Computed values

orthorhombic GeS, 2D sheet, 4 layers by HSE06@PBE -> electron affinity 3.34 eV; vs expt.: GeS (Pnma): electron affinity 4.11 eV (photoemission ionisation energy minus band gap)
Rb₄PdPtC₄ (space group C2/m), (010) surface, 5.3 Å film by r2SCAN -> electron affinity 0.38 eV
Ta2MoO8, sheet by PBE (remark: doubtful) -> electron affinity 6.96 eV
InAlGa₂S₆ (space group Cm), (010) surface, 7.4 Å film by PW91 -> electron affinity 4.53 eV
rock-salt RbH (space group Fm-3m), (110) surface, 16.8 Å film by optB86b-vdW -> electron affinity 1.40 eV
Bi₂O₂Se (space group I4/mmm), (101) surface, 11.1 Å film by revPBE -> electron affinity 2.98 eV
Sn₄SSe₂Te (space group Pm), 2D sheet, 1 layer by HSE06@PBE (remark: doubtful) -> electron affinity 3.47 eV
CaMg₂Bi₂ (space group P-3m1), (0001) surface, 22.8 Å film by HSE06@PBE -> electron affinity 2.75 eV
Pb3GeI8, sheet by PBE -> electron affinity 3.93 eV
ordered Sn₀.₅Si₀.₅O₂ (space group Cmmm), (010) surface, 13.0 Å film by r2SCAN -> electron affinity 5.31 eV
zinc-blende InBi, (110) surface, 9.7 Å film by WC -> electron affinity 3.75 eV
K2S (space group Fm-3m), (111) surface, 12.9 Å film by LDA -> electron affinity 0.70 eV
Hf₂ZrSeS₅, neutral Hf-on-Zr antisite defect in a sheet, 36-atom cell by HSE03 -> electron affinity 5.04 eV
HgGeSe₂ (space group Pmn2₁), (100) surface, 9.8 Å film by PW91 -> electron affinity 4.99 eV
HfSSe (space group P3m1), sheet, 3 layers by PBE+D3(BJ) -> electron affinity 5.09 eV
InGaAlAs₃, film with its surfaces parallel to the (010) planes, about 10 Å thick ({100} on the underlying tetragonal axes) by PBE+D3 -> electron affinity 4.15 eV
ordered In₀.₅Ga₀.₅Se (space group Cm), 2D sheet, 2 layers by HSE06@PBE (remark: doubtful) -> electron affinity 3.52 eV
Ge₅SiP₆ (space group Cm), 2D sheet, 1 layer by PBE0@PBE -> electron affinity 3.32 eV
vacancy-ordered double perovskite Rb₂TiCl₆, (111) surface, 11.8 Å film by WC -> electron affinity 4.37 eV
ordered In₀.₅Al₀.₅N (space group Pmn2₁), (100) surface, 9.9 Å film by HSE06@PBE -> electron affinity 3.94 eV
Sn3PbO4, neutral Sn vacancy (site 1 of 2) in a sheet, 32-atom cell by PBE+D3(BJ) (remark: doubtful) -> electron affinity 4.84 eV
wurtzite BeTe (space group P63mc), (11-20) surface, 8.0 Å film by HSE06 -> electron affinity 2.86 eV
Y₂CoAgBi₂ (space group R3m), (11-20) surface, 4.6 Å film by PBEsol -> electron affinity 3.49 eV
wurtzite BN, (11-20) surface, 3.8 Å film by PBE -> electron affinity 4.02 eV; vs expt.: BN (cubic, F-43m): electron affinity -0.3 eV